Simulation summary

According to B3LYP+SOC, SrN6 [Fddd] has a calculated E_g^dir of 5.298 eV.
At the DFT-HSE06 level, BeHg4Se5 [I-4] (-2% biaxial strain in the (001) plane) shows a calculated E_g^dir of 0.568 eV, a strain energy of 3.939 meV per atom and a direction-averaged in-plane stress σ_ip (positive for tension) of -1.219 GPa.
At the rev-vdW-DF2 level, NbSe2H [R3m, rhombohedral] (lattice parameters set to NbS2H values) shows a calculated E_g^dir of 1.759 eV.
At the DFT-PBEsol level, rutile-type ZrO2 [P42/mnm] (at 8 GPa) shows a calculated E_g^dir of 3.708 eV. Experimentally, ZrO2 (monoclinic, P21/c) at ambient pressure has a smallest direct gap of 5.3 eV (electron energy loss spectroscopy).
According to DFT-HSE06, NaLi2AgI4 [I-42m, tetragonal] (-1.5% [110] uniaxial strain) has a calculated E_g^dir of 4.200 eV.
According to DFT-r2SCAN, CsLiZnTe2 [P3m1, trigonal] has a calculated E_g^dir of 1.220 eV.
At the B3LYP level, HfPt2O6 [P-31m, trigonal] shows a calculated E_g^dir of 3.628 eV.
According to DFT-r2SCAN, TlCdRhBr6 [P312, trigonal] has a calculated E_g^dir of 1.795 eV.
At the DD-r2SCANH level, BaZnO2 [Cmcm, orthorhombic] (ε_biax = +1% in the (010) plane) shows a calculated E_g^dir of 4.870 eV.
According to DFT-PBEsol, MgZn3O4 [Cmmm] (-1.2% uniaxial strain along [100]) has a calculated E_g^dir of 1.387 eV. Measurements on Mg0.25Zn0.75O (alloy, wurtzite, P63mc) find a band gap of 3.8 eV (film, 300 K, optical absorption).
At the DFT-PBEsol level, HfSiGe2O8 [P2/m] shows a calculated E_g^dir of 1.827 eV.
According to GW (G0W0@r2SCAN), BSe [R-3m, rhombohedral] (+1.6% biaxial strain parallel to (0001), zero out-of-plane strain) (remark: doubtful: a control may not isolate what it is meant to, or may not be quite as described) has a calculated E_g^dir of 4.024 eV.
According to DFT-r2SCAN, Ca2PF [Pmmn, orthorhombic] (ε_biax = +2% in the (001) plane) has a calculated E_g^dir of 1.598 eV.
At the DFT (LDA) level, cubic perovskite BaZrO3 (-1% [001] uniaxial strain) shows a calculated E_g^dir of 3.268 eV. In experiments on unstrained BaZrO3 (cubic perovskite, Pm-3m), the smallest direct gap is 4.86 eV (UV-visible transmittance).
According to CAM-B3LYP, MgCd5S3Se3 [P3m1, trigonal] has a calculated E_g^dir of 4.459 eV.
According to DSH, SrCaBiBr [R3m] has a calculated E_g^dir of 1.288 eV.
According to DD-RSH-CAM, CsK2Cl3 [P-3m1] (on the lattice of CsK2Br3) has a calculated E_g^dir of 8.455 eV.
At the HISS+SOC level, ordered PbSe0.8Te0.2 [C2/m, monoclinic] shows a calculated E_g^dir of 0.315 eV.
According to DFT-PBEsol, GaBP2 [Pmc2_1, orthorhombic] (remark: doubtful: the gap is so narrow that the bands may be crossed or inverted) has a calculated E_g^dir of 0.441 eV.
At the r2SCAN+D3(BJ) level, ordered GaSe0.5S0.5 [P3m1, trigonal] (+1% [1-100] uniaxial strain) shows a calculated E_g^dir of 1.694 eV.
At the DFT-HSE06 level, RbKAuAs [P2_1/m, monoclinic] shows a calculated E_g^dir of 1.547 eV.
At the GW (G0W0@r2SCAN) level, Li2HgSnSeTe3 [Cm, monoclinic] shows a calculated E_g^dir of 1.520 eV.
At the DFT-HSE06 level, β-Si3N4 (uniaxial ε_[11-20] = -2.25%, ε_⊥ = 0) shows a calculated E_g^dir of 5.998 eV. Measurements on unstrained Si3N4 (cubic spinel, Fd-3m) find a band gap of 4.8 eV (powder, soft X-ray absorption and emission spectroscopy).
At the HSEsol level, ordered Mg0.5Hg0.5O [R-3m, rhombohedral] shows a calculated E_g^dir of 3.601 eV and a hole conductivity effective mass (directional harmonic mean) of 1.260 m₀.
At the GW (G0W0@HSE06) level, h-BN [P6_3/mmc, hexagonal] (+1.5% [0001]/[1-100] shear strain) shows a calculated E_g^dir of 6.952 eV. Measurements on BN (hexagonal (h-BN), P63/mmc) find a smallest direct gap of 6.4 eV (film, 300 K, photocurrent spectroscopy).
According to r2SCANh, zinc-blende AlP [F-43m] (+1% biaxial strain in the (110) plane) has a calculated E_g^dir of 4.271 eV, a strain energy of 2.352 meV per atom and a direction-averaged in-plane stress σ_ip (positive for tension) of 1.911 GPa. In the lab, unstrained AlP (F-43m) shows a smallest direct gap of 3.62 eV.
According to DFT-HSE06, AlB3N4 [Pm, monoclinic] (-1% [001] uniaxial strain) has a calculated E_g^dir of 4.985 eV.
At the DFT-HSE06 level, BeCuP [P6_3mc, hexagonal] shows a calculated E_g^dir of 2.139 eV.
At the DFT-HSE06 level, BeCd3S4 [P-43m, cubic] shows a calculated E_g^dir of 2.790 eV.
According to DFT-PBEsol, ordered ZnSn0.5Si0.5O3 [R3, rhombohedral] (ε_biax = +3.6% in the (11-20) plane) has a calculated E_g^dir of 1.536 eV.
According to HISS, BaSrCaB2O6 [Cm] has a calculated E_g^dir of 6.556 eV.
At the LC-ωPBE level, ordered Sr0.5Ca0.5GeTe0.5S1.5 [Pm, monoclinic] shows a calculated E_g^dir of 5.850 eV.